Q: What does PBEsol give for zinc blende MgTe (uniaxially strained by +1% along [110])?
A: The atomic volume is 33.5 Å3/atom.
Measurements on unstrained MgTe (P63mc) find a volume of 32.42 Å³/atom (diffraction).

Task: estimate the HSEsol result for AlB2N3 (Imm2).
Answer: theoretical electronic band gap 4.31 eV

Task: estimate the SevenNet-l3i5 (machine-learned potential) result for cubic PtPd$_6$Au (Fm$\bar{3}$m, #225).
Answer: E$_f$ -0.04 eV per atom

Q: What does PBEsol give for hexagonal TaPdSi (P$\bar{6}$2m, #189)?
A: The near-Fermi-level density of states (DOS, window half-width ≈ 0.2 eV) is 0.788 states/eV per atom, the polycrystalline shear modulus in the Voigt-Reuss-Hill approximation is 105.4 GPa, the E$_{VRH}$ is 272.9 GPa, the elastic modulus C$_{11}$ is 355.1 GPa, the elastic modulus C$_{12}$ is 153.8 GPa and the elastic modulus C$_{13}$ is 169.2 GPa.